Calculated properties

[HSE] fluorite terbium(IV) oxide, 4f electrons treated as valence: volume per atom = 11.8 A^3/atom [lab value: volume 11.81 Å³/atom (diffraction)]
[GGA-PBEsol] CuNb3O8 in P2_1/c, monoclinic: E_f = -2.39 eV per atom
[G0W0 and the Bethe-Salpeter equation, for the lowest exciton, which may be dark or indirect] ZnWO4 in P2/c, on the r2SCAN structure: calculated optical band gap = 4.12 eV
[revPBE] L12 NbRh3: E_f = -0.53 eV per atom
[B3LYP] magnetite (Fe3O4) in Fd-3m: unit-cell parameter a = 8.477 Å [lab value: a = 8.396 Å (spinel, powder, crystallite size 95 nm, X-ray diffraction)]
[r²SCAN0] Ba2BiInS5 in Cmc2_1, orthorhombic: calculated electronic band gap = 3.23 eV [lab value: optical gap 1.55 eV (powder, 298 K, diffuse reflectance)]
[LAK] Pd2HfGa in Fm-3m: unit-cell parameter a = 6.470 Å
[BLYP] K2Ca(CO3)2 in R-3m, rhombohedral: c33 = 40.3 GPa, c44 = 11.5 GPa, c66 = 36.2 GPa
[optB86b-vdW] Cs2AgInCl6 double perovskite in Fm-3m: E_f = -1.60 eV per atom
[GGA-PBE] diberyllium carbide in Fm-3m, cubic: calculated electronic band gap = 1.15 eV
[HSEsol] iseite (Mn2Mo3O8): volume per atom = 11.1 A^3/atom [lab value: volume 11.48 Å³/atom (293 K, diffraction)]
[GGA-PBE] LiSrBO3 in P2_1/c, monoclinic: E_f = -2.65 eV per atom
[PET-OMAD, Reuss's bound at 300 K, on a structure that the potential relaxed and DFT didn't] beryllium in P6_3/mmc, hexagonal: incompressibility = 103 GPa [lab value: bulk modulus 114 GPa (hcp, single crystal, 300 K, single-crystal XRD under compression)]
[r²SCAN0] uranium tetraboride in P4/mbm, tetragonal: spin magnetic moment of U = 2.25 μB
[revPBE+D3] TbN in Fm-3m: polycrystalline shear modulus G = 128 GPa, Young's modulus (isotropic average) = 306 GPa, isotropic Poisson ratio ν = 0.194, c11 = 358 GPa, c12 = 70.2 GPa, c13 = 70.2 GPa
[LC-ωPBE] monoclinic lead(II) chromate, r2SCAN-optimized structure: calculated electronic band gap = 7.68 eV [lab value: band gap 2.3 eV]